Ga₂InSbAs₂ in Cm | PBEsol | volume: 26.4 Å³ per atom
gamma-InSe in R3m, -2% isotropic strain within the (0001) plane | BEEF-vdW | volume: 32.2 Å³ per atom
SnZnIn₂N₄ in Pm | MACE-MPA-0 (machine-learned potential) | volume: 15.1 Å³ per atom
K3RbCl4F4 in Amm2 | r2SCAN | volume: 22.6 Å³ per atom
Al₂Ca₃As₄ in C2/c, -2.4% isotropic strain within the (010) plane | r2SCAN | volume: 23.3 Å³ per atom
TaAu₃Se₂Te₂ in Cmm2 | PBEsol | volume: 28.3 Å³ per atom
In₂ZnCu₂S₅ in Cm | r2SCAN+D3(BJ)-ATM | volume: 20.6 Å³ per atom
InNbTi in I4mm | HSE03 | volume: 18.7 Å³ per atom
Sr4O2SBr2 in C2/m | r2SCAN (remark: doubtful: two programs disagree under PBEsol) | volume: 26.9 Å³ per atom
BaHfAs2O8 in C2/m | r2SCAN | volume: 15.9 Å³ per atom
Ni₂YCaAs₂ in P-3m1 | PET-OMat-S (machine-learned potential) | volume: 19.0 Å³ per atom
wurtzite BeO in P6₃mc, -1% uniaxial deformation along [11-20] | Tersoff (force field) | volume: 7.4 Å³ per atom [lab value: unstrained BeO (P63mc): volume = 6.90 Å³/atom (diffraction)]